Calculations on Nb2WCrN4 in Fmm2 with DFT-PBEsol yield a net magnetic moment μ of 0.15 μ_B/atom.
In experiments on unstrained AlN (P63mc), the volume is 10.43 Å³/atom (diffraction). Calculations on 3C-AlN (-0.75% axial strain in the [111] direction) with DFT-r2SCAN yield a mean atomic volume of 10.4 Å3/atom.
With DFT-PBE, we obtain for MnP-type FeP in Pnma (-2% biaxial strain in the (010) plane) a longest P–neighbour distance in the first coordination sphere of 2.587 Å and a strain component in the direction normal to (010) of 1.995 %.
Calculations on Y3TiO6 in P-62m with MACE-MPA-0 (machine-learned potential) yield a mean atomic volume of 17.6 Å3/atom.